Comparing methods with experiment: band gap

Yb2Ni12P7 (P-6): calculated: r2SCAN meta-GGA 0.00 eV | lab: 0 eV (Zr2Fe12P7 type, a metal, no gap)
MAB phase Mn2AlB2 (Cmmm): calculated: r2SCAN meta-GGA 0.00 eV; r2SCAN+rVV10 0.00 eV | lab: 0 eV (metallic, no gap)
La3CuGeSe7 (P63): calculated: DFT-LDA 1.07 eV; r2SCAN meta-GGA 1.57 eV; PBE0 2.90 eV | lab: 2.0 eV (hexagonal, approximate value)
HgSb4S8 (C2/c): calculated: HSE06 hybrid DFT 1.73 eV; GGA-PBE 1.13 eV; r2SCAN meta-GGA 1.50 eV | lab: 1.6 eV (295 K, p-type); 1.68 eV
NdGaO3 (Pnma): calculated: PBE0 6.16 eV; GGA-PBEsol 0.36 eV; LAK 2.31 eV | lab: 3.8 eV (single crystal)
triclinic perovskite BiNiO3: calculated: HSE06 hybrid DFT 1.52 eV; GW (G₀W₀@r2SCAN) 0.95 eV; r2SCAN+U+rVV10 0.81 eV | lab: 1.1 eV (triclinic distorted perovskite, powder, soft X-ray emission and absorption)
orthorhombic CoTe2 (Pnnm): calculated: HSE06 hybrid DFT 0.00 eV; r2SCAN meta-GGA 0.00 eV; GGA-PBE 0.00 eV | lab: 0 eV (a metal, no gap)
RuGa2 (Fddd): calculated: GGA-PBE 0.11 eV; GGA-PBEsol 0.14 eV; HSE06 hybrid DFT 0.59 eV | lab: 0.85 eV (optical gap, 298 K); 0.42 eV
ZnIn2S4 (Fd-3m): calculated: DFT-LDA 1.31 eV; HSE06@PBE 2.52 eV; GGA-PBE 1.65 eV | lab: 2.0 eV (powder, UV-vis absorption edge); 2.4 eV (spinel, 80 K, photoluminescence and resonant Raman)
NbRh (P4/mmm): calculated: DFT-LDA 0.00 eV; r2SCAN meta-GGA 0.00 eV; GGA-PBE 0.00 eV | lab: 0 eV (L1_0, a metal, no gap)
LuFe2O4 (R-3m): calculated: PBE0 2.10 eV; DFT-LDA 0.00 eV; r2SCAN meta-GGA 0.00 eV | lab: 0.5 eV (optical spectroscopy)
PdGa5 (I4/mcm): calculated: DFT-LDA 0.00 eV; GGA-PBE 0.00 eV; GGA-PBEsol 0.00 eV | lab: 0 eV (a metal, no gap)
Cu(OH)Cl (P21/c): calculated: r2SCAN+rVV10 0.93 eV; r2SCAN meta-GGA 0.93 eV; HSE06 hybrid DFT 3.31 eV | lab: 2.4 eV (monoclinic Phase-I, powder, UV/Vis absorption)
Li5AlSe4 (P21/m): calculated: r2SCAN meta-GGA 3.50 eV; GGA-PBE 2.85 eV | lab: 3.65 eV (monoclinic Li5GaS4-type, powder, diffuse reflectance spectroscopy)
paraelectric SbSI: calculated: GGA-PBEsol 1.49 eV; DFT-LDA 1.44 eV; PBE0 2.99 eV | lab: 1.9 eV (powder, room-temperature diffuse reflectance)
grumiplucite (Bi2HgS4): calculated: HSE06 with spin-orbit coupling 1.35 eV; HSE06 hybrid DFT 1.76 eV; GGA-PBEsol 0.91 eV | lab: 1.41 eV (powder, diffuse reflectance)